DFT results

We ran PBEsol on AuInSe2 (P3m1) and found that its formation energy per atom is -0.21 eV/atom. When Cd3SSeTe (I4mm) is calculated with PET-OMat-S (machine-learned potential), the frequency of the lowest Γ-point optical mode (negative values denote imaginary frequencies) is -43.04 cm-1. We ran rigid-ion Morse (force field) on SrSnO3 (P4/mbm) ((001) biaxial strain, ε = -0.75%) and found that its volume per atom is 13.3 Å3/atom. In the lab, unstrained SrSnO3 (Pnma) shows a volume of 13.07 Å³/atom (diffraction). We ran PET-OMat-S (machine-learned potential) on ordered Cd0.8Hg0.2Te (R3m) (+1.6% biaxial strain parallel to (0001), zero out-of-plane strain) and found that its strain energy Es is 4.607 meV per atom and its mean biaxial stress (tension positive) is 1.224 GPa.